NbVB2 in Amm2 | DFT-PBEsol | lowest optical phonon at the zone centre (negative if imaginary): 259.4 cm⁻¹ | electron-phonon coupling constant λ: 0.216 | electrons' mean free path at 300 K: 13.99 nm
ScCdAg2 in P4mm | SevenNet-0 (machine-learned potential) (remark: doubtful: it relaxed to a cell whose proportions differ from the given one's by over 8%; without LO-TO splitting) | highest zone-center phonon frequency: 183 cm-1
V3Ru in Pm-3n | DFT-r2SCAN | bulk modulus: 240 GPa
NaKTa2S4 in P-3m1 | PET-MAD-S 1.6 (machine-learned potential) | formation energy: -1.39 eV/atom
CaZnIn in I4/mmm | DFT-r2SCAN | resistivity times mean free path, ρλ (along c): 24.68 10⁻¹⁶ Ω m²
MgSeO in P213 | DFT (LDA) (remark: doubtful: it includes the strain energy of another functional's geometry) | energy of mixing from MgO2 and MgSe2 in the Pa-3 structure: -21.86 meV/atom
Sn3SeS5 in R3 | rVV10 | lowest optical phonon at the zone centre (negative if imaginary): 64.46 cm⁻¹
MgHf2Sn in P4/mmm | DFT-r2SCAN | phonon-limited resistivity at 300 K: 22.0 μΩ cm
YAsV2O8 in I-4m2 | rev-vdW-DF2+U | volume: 12.9 Å³/atom
Sn2PtS3Se3 in P3m1, at a pressure of 2 GPa | PET-OMAD-S+D3(BJ) (machine-learned potential) (remark: doubtful: it relaxed to a cell whose proportions differ from the given one's by over 8%) | volume: 19.7 Å³/atom
Cu5SnSb in P4/mmm | DFT-r2SCAN | resistivity from phonons at 300 K (in the basal plane): 8.427 μΩ cm | resistivity from phonons at 300 K (along c): 12.61 μΩ cm | electron-phonon coupling constant λ: 0.277 | electrons' mean free path at 300 K: 14.35 nm
SrHgO2 in P6_3/mmc | DFT-PBEsol | lowest optical phonon at the zone centre (negative if imaginary): 23.07 cm⁻¹ | mean electronic relative permittivity: 3.820 | long-wavelength refractive index (mean over directions): 1.954 | birefringence (extraordinary less ordinary index): 0.289
HgBeZn2S2Se2 in P2, +3% shear strain between [001] and [010] | DD-RSH-CAM | computed band gap: 2.48 eV
Al3PAsSb in Cm | DFT-PBEsol (remark: doubtful) | static dielectric constant: 12.1
HfTa2C2 in Immm | r²SCAN+D3(BJ) | density of states within about 0.4 eV of the Fermi level: 0.293 states/eV per atom
rock-salt BaO in Fm-3m | DFT-r2SCAN | shear modulus (Hill average): 37.30 GPa | Young's modulus (Hill average): 96.18 GPa | elastic constant C11: 132.1 GPa | elastic constant C12: 48.01 GPa | elastic constant C44: 34.44 GPa | Poisson's ratio (Hill average): 0.289; vs experimental value: shear modulus = 35.4 GPa, C11 = 122 GPa (cubic, single crystal, 298 K), C12 = 48.1 GPa (single crystal, 293 K, ultrasonic), C44 = 35.5 GPa (single crystal, 293 K, ultrasonic), Poisson's ratio = 0.287 (rock salt, 296 K, adiabatic, Hill average of single-crystal constants, ultrasonic pulse)
BaSrZr2O6 in Imm2, with the lattice vectors of BaSrPb2O6 | DFT-PBEsol | computed smallest direct gap: 3.379 eV
InGaS3 in Cmc21, +1.5% biaxial strain in the (010) plane | rVV10 | energy relative to the unstrained cell: 3.726 meV/atom | mean in-plane stress, positive in tension: 1.696 GPa
Y4ZnSi3 in P4/mmm, with the lattice vectors of Y4ZnGa3 | DFT-HSE06 | computed band gap: 0.00 eV
TaNb2Si2 in P4/mbm | PET-OMat-S (machine-learned potential) | shear modulus (Hill average): 109.0 GPa | Young's modulus (Hill average): 275.9 GPa | elastic constant C11: 341.0 GPa | elastic constant C12: 139.6 GPa | elastic constant C13: 128.7 GPa | elastic constant C33: 296.1 GPa
AsSeCl in P2_1/m | HSE06+D3(BJ) | computed band gap: 1.41 eV
VRu2Zn in Fm-3m, at a pressure of 10 GPa | DFT (LDA) | volume: 12.4 Å³/atom
RbCdP in P-6m2, with the lattice vectors of CsCdP | DFT-r2SCAN | mean distance to the nearest neighbour: 2.992 Å | mean distance from the Rb site to its 12 nearest neighbours: 3.861 Å
Rb2HfClBr5 in I4mm | DD-RSH-CAM | computed smallest direct gap: 5.989 eV
CuInBr4 in I-4 | DFT-r2SCAN (remark: without LO-TO splitting) | highest zone-center phonon frequency: 218 cm-1
zinc blende SiGe in F-43m, +1% strain applied along the [110] axis | DFT-r2SCAN | energy relative to the unstrained cell: 0.979 meV/atom | uniaxial stress, positive in tension: 1.566 GPa
BeCu2SnTe4 in I-4, -2.4% strain applied along the [100] axis | DFT-r2SCAN | volume: 26.9 Å³/atom
BaSbAs in Amm2, at a pressure of 1.5 GPa | r²SCAN+SOC (remark: doubtful) | density of states within about 0.2 eV of the Fermi level: 0.260 states/eV per atom
chalcopyrite BeSiAs2 | DFT (LDA) | formation energy: -0.21 eV/atom
ScNb2Al in P4/mmm | HISS | volume: 18.3 Å³/atom
CS14 in R-3m, at 4.5 GPa | SevenNet-0+D3(BJ) (machine-learned potential) (remark: without LO-TO splitting) | highest zone-center phonon frequency: 1353 cm-1
Al3PAs2 in P3m1, uniaxial ε_[1-100] = +2%, ε⊥ = 0 | DSH | computed band gap: 2.17 eV